PBEsol run on β-Nb2N, O_i^{0} defect, 27-atom cell finished: maximum host-atom displacement = 0.062 Å
PBE+D3 run on Cd8Zn4Se3S5Te4 in P1 (remark: doubtful: it includes the strain energy of another functional's geometry) finished: formation energy per atom = -0.60 eV/atom
rev-vdW-DF2 run on Sn4S3Se5 in Pm, sheet, 2 layers (remark: doubtful) finished: conduction band minimum below the vacuum level = 5.44 eV
rev-vdW-DF2 run on monoclinic MoWS3Se in Cm, #8, nanosheet, 2 layers (remark: doubtful) finished: conduction band minimum below the vacuum level = 4.87 eV
PBE run on FePd in R-3m, Ru substituting for Fe, 1 in 16 finished: average DOS within approximately ±0.4 eV of the Fermi level = 1.005 states/eV per atom, spin polarization ratio near the Fermi energy = -54.20 %, highest spin magnetic moment among all atomic sites = 3.007 Bohr magnetons
PBEsol run on monoclinic SnGe3Te4 (010) in Cm, #8, 6.3 Å film finished: surface energy per unit area = 0.44 J/m²
PET-MAD-S 1.6 (machine-learned potential) run on SnSi3 in Fmm2, (010) surface, 4.8 Å film, hydrogen-capped finished: surface formation energy with respect to the bulk and H2 molecules = 0.375 J/m²
PBE run on tetragonal Zr3GeO8 in I-42m, #121 finished: computed largest energy gap near the Fermi level = 4.070 eV, computed energy gap between occupied and unoccupied states = 4.070 eV
vdW-DF-cx run on hexagonal WMoTe4 (tungsten molybdenum telluride) in P-6m2, #187, Fe_W defect, 1 in 4 finished: net spin magnetic moment per cell = 2 Bohr magnetons, highest spin magnetic moment among all atomic sites = 2.099 Bohr magnetons
PBE run on orthorhombic Mo2C (molybdenum carbide) in Pbcn, #60 finished: average DOS within approximately ±0.4 eV of the Fermi level = 0.559 states/eV per atom
PBEsol run on Cu, thin (0001)-oriented layer, about 13 Å thick, with Ir for the outermost Cu finished: average DOS within approximately ±0.2 eV of the Fermi level = 0.761 states/eV per atom
PBE+D3(BJ) run on monoclinic ZrHf3N4Cl4 in Cm, #8, nanosheet, 2 layers finished: mean distance to the closest neighbouring atom = 2.318 Å, thickness between the outermost atoms = 15.43 Å, average layer spacing d_avg = 9.201 Å
r²SCAN run on Sr2HfSiO6 in Fm-3m, (110) surface, 5.5 Å film finished: mean distance to the closest neighbouring atom = 1.915 Å, geometric slab thickness excluding atomic radii = 5.613 Å, min. internuclear distance = 1.655 Å
r²SCAN run on trigonal VTi2CN2 (11-20) in P3m1, #156, 5.9 Å film finished: average DOS within approximately ±0.2 eV of the Fermi level = 0.520 states/eV per atom
PBEsol run on tetragonal ZrSiS in P4/nmm, #129 finished: mean atomic volume = 16.6 Å^3/atom [lab value: volume 16.86 Å³/atom (diffraction)]
LDA run on CdSiAs2 in R3m, (11-20) surface, 8.3 Å film (remark: doubtful: it includes the strain energy of another functional's geometry) finished: surface energy per unit area = 0.43 J/m²
PBE run on AuIn2Sn2 in C2/m finished: mean atomic volume = 25.7 Å^3/atom
LDA run on BeGeAs2 in R3m finished: mean atomic volume = 19.4 Å^3/atom
PBEsol run on TiNbSi4 in Amm2 finished: average DOS within approximately ±0.4 eV of the Fermi level = 0.398 states/eV per atom
LDA run on orthorhombic Ta-V compound TaV (100) in Cmmm, #65, 6.4 Å film (remark: doubtful: it includes the strain energy of another functional's geometry) finished: surface energy per unit area = 2.97 J/m²
WC run on Cs3CuO in P63/mmc, N substituting for O, 1 in 6 finished: highest spin magnetic moment among all atomic sites = 0.864 Bohr magnetons
PET-OMat-S (machine-learned potential) run on monoclinic OsRu3P8 (osmium ruthenium phosphide) in C2/m, #12 finished: transverse sound velocity v_t of the polycrystalline aggregate = 4.394 km s⁻¹, θ_D from elastic constants = 589.4 K
rev-vdW-DF2 run on monoclinic CoNi3Si4 (cobalt nickel silicide) in Pm, #6, Pt_Ni defect (site 1 of 3), 1 in 12 finished: average DOS within approximately ±0.4 eV of the Fermi level = 0.285 states/eV per atom
HSEsol run on rhombohedral PtSnMoSe6 (platinum tin molybdenum selenide) in R3, #146, nanosheet, 2 layers (remark: doubtful: the cells may differ in a second way, such as a distortion that only some of them made, so their differences needn't come from the stated change) finished: computed bandgap energy = 0.58 eV